| Compound | Symmetry | Case | Functional | Volume [Å³ per atom] | measured |
|---|---|---|---|---|---|
| GaAl2N3 | P-3m1 | +2% uniaxial strain along [11-20] | DFT (r2SCAN) | 8.7 | - |
| SrAg | Pm-3m, cubic | - | r2SCAN+D3(BJ)+SOC | 28.7 | SrAg (Pnma): volume = 31.59 Å³/atom (diffraction) |
| Sb₂S₂Te | R3m, rhombohedral | - | DFT-LDA | 25.2 | - |
| Be₂CdZn₂S₅ | R3m, rhombohedral | pressure: 12 GPa | PET-OMAD-S (machine-learned potential) | 16.0 | - |